Simulation summary

- YZr2Ni2 intermetallic (space group I4/mmm): N12 DOS near E_F (about ±0.2 eV) 0.897 states/eV per atom
- Ag5Pd intermetallic (space group R32): DFT-r2SCAN DOS near E_F (about ±0.2 eV) 0.265 states/eV per atom
- YLaInSn intermetallic (space group F-43m), on the lattice of CaLaInSn: DFT-r2SCAN DOS near E_F (about ±0.2 eV) 0.763 states/eV per atom, mean carrier speed at the Fermi energy 4.376 10⁵ m/s, isotropically averaged Drude plasma energy 4.303 eV, directionally averaged resistivity–mean free path product 17.65 10⁻¹⁶ Ω m²
- hexagonal close-packed Ti, +0.5% biaxial strain in the (10-10) plane: optB86b-vdW DOS near E_F (about ±0.2 eV) 1.157 states/eV per atom, mean carrier speed at the Fermi energy 2.655 10⁵ m/s, isotropically averaged Drude plasma energy 3.864 eV, directionally averaged resistivity–mean free path product 11.61 10⁻¹⁶ Ω m², strain energy E_s 0.473 meV per atom, mean in-plane stress σ_∥ (positive = tensile) 0.894 GPa; vs measured: unstrained Ti (P63/mmc): plasma energy = 2.52 eV (Drude fit by eye to infrared optical constants)
- iridium indium germanide (Ir2InGe) (space group P4/mmm): MS2 DOS near E_F (about ±0.2 eV) 0.264 states/eV per atom, mean carrier speed at the Fermi energy 7.679 10⁵ m/s
- Zr2CO (space group R-3m): DFT (LDA) DOS near E_F (about ±0.2 eV) 0.293 states/eV per atom, mean carrier speed at the Fermi energy 6.869 10⁵ m/s
- AuZnGe (space group F-43m): DFT-PBEsol DOS near E_F (about ±0.2 eV) 0.285 states/eV per atom, mean carrier speed at the Fermi energy 10.64 10⁵ m/s, Voigt–Reuss–Hill shear modulus 14.56 GPa, E_VRH 41.65 GPa, single-crystal elastic constant C11 110.1 GPa, single-crystal elastic constant C12 94.26 GPa
- Ag2Ni3In intermetallic (space group R-3m): DFT-PBEsol DOS near E_F (about ±0.2 eV) 0.800 states/eV per atom, Voigt–Reuss–Hill shear modulus 47.80 GPa, E_VRH 128.8 GPa, single-crystal elastic constant C11 215.9 GPa, single-crystal elastic constant C12 115.7 GPa, single-crystal elastic constant C13 105.5 GPa
- Mo3Rh intermetallic (space group Pm-3n), on the lattice of Nb3Rh: WC DOS near E_F (about ±0.2 eV) 1.535 states/eV per atom
- ZrNbW2Ge2 (space group P4mm), on the lattice of ZrNbV2Ge2: DFT-r2SCAN DOS near E_F (about ±0.2 eV) 0.461 states/eV per atom, isotropically averaged Drude plasma energy 4.671 eV, free-carrier plasma energy in the ab plane 5.192 eV, ω_p ∥ c 3.397 eV, directionally averaged resistivity–mean free path product 13.00 10⁻¹⁶ Ω m², basal-plane resistivity scaling figure of merit (ρ_0λ) 10.96 10⁻¹⁶ Ω m²
- TaPt (space group Pmma), +1% uniaxial strain along [001]: DFT-r2SCAN DOS near E_F (about ±0.2 eV) 0.787 states/eV per atom, mean carrier speed at the Fermi energy 3.989 10⁵ m/s, strain energy E_s 1.755 meV per atom, longitudinal stress in uniaxial tension (+) or compression (−) 3.365 GPa
- Zr2Zn3Ga (space group Pmm2): AM05 DOS near E_F (about ±0.2 eV) 0.517 states/eV per atom
- YScCuAg intermetallic (space group F-43m): DFT-r2SCAN DOS near E_F (about ±0.2 eV) 0.620 states/eV per atom, mean carrier speed at the Fermi energy 4.977 10⁵ m/s, isotropically averaged Drude plasma energy 4.853 eV, directionally averaged resistivity–mean free path product 11.85 10⁻¹⁶ Ω m²
- BaCa3Pd intermetallic (space group Pm-3m): DFT-HSE06 (remark: doubtful) DOS near E_F (about ±0.2 eV) 0.633 states/eV per atom
- L12 Ni3Pd: DFT-r2SCAN DOS near E_F (about ±0.2 eV) 1.281 states/eV per atom, mean carrier speed at the Fermi energy 2.946 10⁵ m/s, spin polarization near the Fermi level -76.97 %, maximum site-projected spin moment 0.869 μ_B
- SnPtS2Te2 (space group P3m1), +2% biaxial strain in the (0001) plane, other dimensions held: optB88-vdW DOS near E_F (about ±0.2 eV) 0.319 states/eV per atom
- MgRhSi (space group P-62m), on the lattice of MgRhGa: DFT-PBEsol DOS near E_F (about ±0.2 eV) 0.385 states/eV per atom
- MnP-type PdSi (space group Pnma), -3.6% biaxial strain in the (100) plane, other dimensions held: LAK DOS near E_F (about ±0.2 eV) 0.256 states/eV per atom
- zirconium arsenide (Zr2As) (space group I4/mmm), at 8 GPa: r2SCAN+rVV10 DOS near E_F (about ±0.2 eV) 0.524 states/eV per atom
- YZn4Ag intermetallic (space group F-43m), on the lattice of YPd4Ag: MS2 DOS near E_F (about ±0.2 eV) 0.506 states/eV per atom
- BaPt2In intermetallic (space group R-3m): HSEsol+SOC DOS near E_F (about ±0.2 eV) 0.383 states/eV per atom, mean carrier speed at the Fermi energy 5.542 10⁵ m/s
- beta-AuSe (space group C2/m): r2SCAN+D3(BJ) DOS near E_F (about ±0.2 eV) 0.049 states/eV per atom
- platinum aluminum boride (Pt6Al2B) (space group Fm-3m): HSEsol+SOC DOS near E_F (about ±0.2 eV) 0.318 states/eV per atom
- Co2ZnSn (space group Fm-3m), +2.4% biaxial strain in the (110) plane, other dimensions held: DFT-r2SCAN DOS near E_F (about ±0.2 eV) 0.576 states/eV per atom, mean carrier speed at the Fermi energy 5.227 10⁵ m/s, spin polarization near the Fermi level -19.19 %, maximum site-projected spin moment 0.861 μ_B, strain energy E_s 15.89 meV per atom, mean in-plane stress σ_∥ (positive = tensile) 7.344 GPa
- Nb4CN (space group Cmmm), on the lattice of Hf4CN: LDA (VWN) DOS near E_F (about ±0.2 eV) 0.774 states/eV per atom
- Sb4Te3 (space group R-3m), at 1.5 GPa: HSE06+D3(BJ) DOS near E_F (about ±0.2 eV) 0.065 states/eV per atom
- hafnium zirconium carbide (HfZr2C2) (space group R-3m): optB88-vdW DOS near E_F (about ±0.2 eV) 0.423 states/eV per atom
- Au2Br3Cl (space group Pm), at 4 GPa: r2SCAN+D3(BJ) (remark: doubtful) DOS near E_F (about ±0.2 eV) 0.539 states/eV per atom
- Hf4VRu (space group P4/mmm): DFT-HSE06 (remark: not the ground state) DOS near E_F (about ±0.2 eV) 0.588 states/eV per atom, spin polarization near the Fermi level -12.59 %, maximum site-projected spin moment 2.555 μ_B
- Ba2CuIn intermetallic (space group Fm-3m): r2SCAN+D4 DOS near E_F (about ±0.2 eV) 0.889 states/eV per atom, mean carrier speed at the Fermi energy 3.848 10⁵ m/s
- Zn4S2SeTe (space group P4mm): DFT-PBEsol DOS near E_F (about ±0.2 eV) 0.122 states/eV per atom
- cobalt palladium phosphide (CoPdP) (space group P4/nmm): HISS+SOC DOS near E_F (about ±0.2 eV) 0.126 states/eV per atom